Computed values

Compound & Symmetry & System & Method & Remark & Result & measured \\
\hline
Ag1 La8 Rh5 & No. 82 & copper at the rhodium position (Cu$_\text{Rh}$) (site 2 of 2), 1 in 10 & rev-vdW-DF2 & doubtful: it includes the strain energy of another functional's geometry & substitution energy E$_{sub}$ 1.3 eV & - \\
Cs1 Lu1 Te2 (11$\bar{2}$0) surface & No. 166 & 4.4 Å film & r²SCAN+SOC & doubtful: it includes the strain energy of another functional's geometry & E$_{surf}$ 0.3 J/m2 & - \\
Cu6 Pd2 Sn3 & No. 12 & - & DFT-HSE06 & - & DOS within ~0.4 eV of E$_F$ 0.244 states/eV per atom; excess enthalpy over a mechanical mixture of C2/m Pd$_8$Sn$_3$ and C2/m Cu$_8$Sn$_3$ -49.80 meV per atom & - \\
Au1 Ni6 Zn5 & No. 10 & neutral zinc vacancy defect (Vac$_\text{Zn}$) (next to 8 Ni and 4 Zn), 24-atom cell & DFT-PBEsol & - & DOS within ~0.4 eV of E$_F$ 0.659 states/eV per atom & - \\
As1 Nb1 Se5 & - & molybdenum at the niobium position (Mo$_\text{Nb}$) in a sheet, 1 in 4 & DFT-PBEsol & - & DOS within ~0.4 eV of E$_F$ 0.297 states/eV per atom & - \\
C4 Nb1 Ta4 (001) surface & No. 87 & 6.7 Å film & HISS+SOC & - & E$_{vac}$ − E$_F$ 3.5 eV & - \\
Hf1 Pt4 Sb4 Zr2 & No. 121 & neutral antimony vacancy defect (Vac$_\text{Sb}$) (4-fold site), 33-atom cell, from the pure elements & SevenNet-l3i5 (machine-learned potential) & - & E$_{form}$ 2.2 eV & - \\
S8 Ta1 V1 W2 & No. 156 & neutral vanadium interstitial, 36-atom cell, from the pure elements & r²SCAN+D3(BJ) & doubtful: the cell's symmetry or starting geometry may have kept it from a lower structure & E$_{form}$ 1.6 eV & - \\
Al1 C3 Hf2 Ta2 & No. 194 & gallium at the aluminum position (Ga$_\text{Al}$), 12.5% Ga & MGGAC & - & DOS within ~0.4 eV of E$_F$ 0.245 states/eV per atom & - \\
Zr2GaSe3S & C2/m & - & PET-OMat-S (machine-learned potential) & - & average volume per atom 26 Å3/atom & - \\
C5 Ge3 Pb4 Si4 & No. 44 & - & DFT-r2SCAN & - & average volume per atom 19 Å3/atom & - \\
Nb5 Si3 & No. 69 & bismuth at the niobium position (Bi$_\text{Nb}$) (4-fold site), 1 in 20 & DFT-PBEsol & - & DOS within ~0.4 eV of E$_F$ 0.502 states/eV per atom & - \\
L12 ZrPt$_3$ & No. 221 & - & TASK & - & DOS within ~0.2 eV of E$_F$ 0.153 states/eV per atom; mean carrier speed at the Fermi energy 4.013 10⁵ m/s & - \\
Cd1 Pb2 S1 Se2 & No. 107 & neutral lead interstitial (Pb$_\text{i}$), 30-atom cell, from the pure elements & DFT-HSE06 & doubtful: it includes the strain energy of another functional's geometry & E$_{form}$ 3.2 eV & - \\
Pd2 Sc3 & No. 127 & - & DFT-PBEsol & - & DOS within ~0.2 eV of E$_F$ 1.058 states/eV per atom & - \\
ordered W$_{0.5}$Mo$_{0.5}$SSe & No. 31 & gallium at the tungsten position (Ga$_\text{W}$), 1 in 4 & rVV10 & - & calculated widest band gap in the vicinity of the Fermi level 0.253 eV; calculated ε(lowest unoccupied) − ε(highest occupied) 0.000 eV & W0.5Mo0.5SSe (alloy, P63/mmc): optical gap = 1.74 eV (nanostructure, UV-Vis absorbance) \\